Simulation summary

GAM predicts that orthorhombic intermetallic HfMnCoPt (Pmmm) has a calculated bandgap energy of 0.00 eV.

PET-OMat-S (machine-learned potential) gives cubic SmAgO3 (samarium silver oxide) (Pm-3m) a longitudinal acoustic velocity (polycrystalline average) of 5.199 km/s, a shear sound speed (polycrystalline) of 2.312 km/s and a Debye temperature (elastic) of 327.6 K.

DFT-PBEsol gives cubic AgBGe4N4 (P-43m) an orientationally averaged effective hole mass (harmonic average) of 0.943 m_0.

DFT-PBEsol gives cubic intermetallic W3Ni (Pm-3n) (at the lattice parameters of Cr3Ni) a calculated bandgap energy of 0.00 eV.

DFT-r2SCAN predicts that trigonal Pd2AuTe6 (palladium gold telluride) (P-31m) ((0001) plane strained biaxially by +1.2%) has a length of lattice vector a of 7.217 Å, a unit-cell parameter c of 5.113 Å, a mass density of 8.464 g/cm^3, a mean NN distance of 2.752 Å, a shortest Au–neighbor distance in the first coordination shell of 2.850 Å and a largest Au–ligand distance in the first coordination shell of 2.850 Å.

DFT-HSE06 predicts that cubic intermetallic ZrAuCuIn (F-43m) (at the lattice parameters of ZrRhCuIn) has a DOS within ~0.2 eV of EF of 0.290 states/eV per atom and a ⟨vF⟩ of 7.998 10⁵ m/s.

DFT-HSE06 gives cubic MgCoAl4O8 (magnesium cobalt aluminum oxide) (F-43m) a ΔEf of -2.93 eV/atom.

DFT-PBEsol gives rhombohedral intermetallic Ta2NbMo3 (R-3m) a lowest ω_opt(Γ) (< 0 if imaginary) of 118.6 1/cm.

DFT-PBEsol predicts that orthorhombic Mg2MnSe3 (magnesium manganese selenide) (Imm2) (pressurized to 4 GPa) has a largest Mn–ligand distance in the first coordination shell of 2.462 Å and a relative volume change of -6.632 %.

AM05 gives rhombohedral scandium sesquioxide (R-3c) (remark: doubtful: it includes the strain energy of another functional's geometry) an energy relative to the C2/m phase of -37.44 meV/atom.

DFT (LDA) gives cubic intermetallic TiTaNbCo (F-43m) a calculated bandgap energy of 0.00 eV.

DFT-HSE06 predicts that orthorhombic intermetallic Mo4Cu3 (Fmmm) (ε_[001] = +1.2%, uniaxial) has a calculated bandgap energy of 0.00 eV.

DFT (LDA) gives C18H10Br2N2O4 (P21/c) (at 1 GPa) a mean atomic volume of 9.9 A^3/atom. Experimentally, C18H10Br2N2O4 (P21/c) at ambient pressure has a volume of 11.87 Å³/atom (293 K, diffraction).

DFT-PBEsol gives tetragonal Sr2RuPt3Si4 (strontium ruthenium platinum silicide) (P-4m2) a bulk modulus B0 of 133 GPa.

DFT-HSE06 predicts that orthorhombic Cs2Na2HfSe4 (cesium sodium hafnium selenide) (C222) (at the lattice parameters of Cs2Ag2HfSe4) has a calculated bandgap energy of 3.37 eV.

PBEsol+SOC gives tetragonal intermetallic LuNb2Al4 (I4/mmm) a DOS within ~0.2 eV of EF of 0.497 states/eV per atom.

DFT-r2SCAN gives cubic CrCo3S4 (chromium cobalt sulfide) (P-43m) ((001) plane strained biaxially by +1%) (remark: doubtful: the average over energy may be far from the value at the Fermi level itself, and can even change the other way) a DOS within ~0.2 eV of EF of 0.826 states/eV per atom.

DFT (LDA) predicts that SiSn (I-4) (-1.6% biaxial strain in the (001) plane) has a calculated bandgap energy of 0.36 eV.

PET-OMat-S (machine-learned potential) predicts that tetragonal intermetallic AgAuCu2In8 (I4/mmm) has a mean atomic volume of 23.4 A^3/atom.

DFT-PBEsol gives SrMg2As2O8 (R-3) a calculated bandgap energy of 3.30 eV.

DFT-r2SCAN predicts that CsPbSiO3F (P-6m2) has a ΔEf of -2.21 eV/atom.

DFT-HSE06 gives monoclinic NaLi2Y3S6 (sodium lithium yttrium sulfide) (C2/m) a Debye temperature (elastic) of 365.6 K.

DFT-HSE06 predicts that tetragonal intermetallic PtZn8 (I4/mmm) has a DOS within ~0.2 eV of EF of 0.217 states/eV per atom.

DFT-HSE06 gives orthorhombic MgCdHg2S4 (magnesium cadmium mercury sulfide) (Pmm2) a calculated Eg^dir of 1.649 eV.